DFT results

crystal	symmetry	case	functional	remark	formation energy [eV/atom]	expt.
Hf₂SnS₂Se₄	Cm	-	SevenNet-l3i5+D3(BJ) (machine-learned potential)	-	-1.09	-
TaWS₄	C2/m	-	PET-OMat-S (machine-learned potential)	doubtful: it includes the strain energy of another functional's geometry	-0.92	-
Ti2Ga	P63/mmc	-	rVV10	doubtful: it includes the strain energy of another functional's geometry	-0.35	formation enthalpy = -117 kJ/mol, or -0.4042 eV/atom (powder, 298 K, direct synthesis calorimetry)
NaGeI₃	P2₁/m	-	DFT-LDA	doubtful: it includes the strain energy of another functional's geometry	-0.95	-
Ir₄AlGa₃	Im-3m	-	DFT (PBEsol)	-	-0.53	-
epsilon-FeSi-type nickel monosilicide	-	-	MACE-MPA-0 (machine-learned potential)	-	-0.46	NiSi (Pnma): formation enthalpy = -89.6 kJ/mol (298 K)
Zn₃CdTe₂Se₂	Cmm2	-	optB88-vdW	doubtful: it includes the strain energy of another functional's geometry	-0.58	-
BiSc₃Se₂TeS₃	-	2D form	DFT-LDA	doubtful: it includes the strain energy of another functional's geometry	-1.38	-